Within PET-OMat-S (machine-learned potential), the neutral Al vacancy (site 4 of 4) in trigonal InAl₂N₃ (space group P3m1) (36-atom supercell, elemental reference states) is found to have a defect formation energy of 8.4 eV.

A neutral P interstitial in tetragonal KMgP (space group P4/nmm) (24-atom simulation cell) was studied in PBEsol, where its calculated gap between filled and empty levels equals 0.000 eV.

Within PBE, rhombohedral Ga₃Al₂Sb₅(112̄0) surface (space group R3m) (4.4 Å slab) is found to have an ionization potential of 4.9 eV.

Within PBE, orthorhombic PdNiGeSi(110) surface (space group Pmm2) (7.1 Å slab) is found to have a density of states within about 0.2 eV of the Fermi level of 0.404 states/eV per atom.

Within HSE06@PBE, zinc-blende SiGe(110) surface (slab thickness 6.0 Å, H-passivated) is found to have a calculated smallest direct gap of 2.174 eV.

Experimentally, GaSe (P-6m2) has an ionisation energy of 5.4 eV (ultraviolet photoemission in ultrahigh vacuum). A sheet of 4H-gallium monoselenide (4-layer-thick film) was studied in PBE+D3(BJ), where its ionization potential equals 5.2 eV.

The (100) surface of Fe2InSb (space group P21) (5.0 Å film) was studied in PBEsol, where its surface energy equals 0.7 J/m².

Within PBE, the (001) surface of galena (PbS) (space group Fm-3m) (12.0 Å film) is found to have a surface energy of 0.1 J/m².

Within PBE0@PBE, rhombohedral Li₂TaNbO₆(112̄0) surface (space group R3̄) (7.7 Å slab) is found to have an electron affinity of 3.1 eV.

Te replacing As (next to 4 B) in trigonal GaBAs₂ (space group P3m1) (Te doping level: 25%) was studied in PBE (remark: doubtful), where its density of states within about 0.4 eV of the Fermi level equals 0.170 states/eV per atom.

monoclinic GeSi₂N₄ (space group P2₁/m) was studied in PBE (remark: doubtful: it includes the strain energy of another functional's geometry), where its energy of formation equals -0.7 eV per atom.

A sheet of monoclinic diarsenic triselenide (space group P2₁/c) (1-layer-thick film) was studied in PBE0@PBE, where its ionization potential equals 6.3 eV.